DFT results

Crystal, Space group, System, Functional, Remark, Average volume per atom [Å³/atom], experimental value
AlGa3O6, R3, -1% biaxial strain in the (0001) plane, GFN1-xTB (tight binding), -, 10, -
Ga2InP3, No. 156, -, GFN1-xTB (tight binding), -, 23, -
RbGa3, No. 119, +1.2% biaxial strain in the (100) plane, DFT-PBE, -, 27, -
rock-salt tin monosulfide, -, +2% biaxial strain in the (001) plane, DFT-PBE, -, 26, unstrained SnS (Fm-3m): volume = 24.39 Å³/atom (diffraction)
AgCu3OS, No. 160, -, MACE-MPA-0 (machine-learned potential), doubtful: it relaxed to a cell whose proportions differ from the given one's by over 8%, 18, -
FePtB2, Imma, -, PET-OMat-S (machine-learned potential), -, 9, -
BaHfPBi, R3m, -, PET-MAD-S 1.6 (machine-learned potential), -, 29, -
Nb2W2Se7Te, Cm, +3% biaxial strain in the (100) plane, DFT (LDA), -, 22, -